Simulation summary

formula & symmetry & method & remark & result & lab value \\
\hline
lanthanum calcium oxyborate (Ca₄LaO(BO₃)₃) & Cm, No. 8 & revPBE & - & a 8.277 Å; unit cell dimension b 16.371 Å; unit-cell edge length c 3.689 Å; unit-cell angle β 101.52 degrees & a = 8.168, b = 16.081, c = 3.63 Å (X-ray diffraction, on the paper's own axes) \\
RuO2 & P42/mnm & HSEsol & without LO-TO splitting & ω_max(Γ) 810 cm⁻¹ & highest zone-centre phonon = 715 cm⁻¹ (rutile, B2g, highest of Raman-active modes only, Raman scattering) \\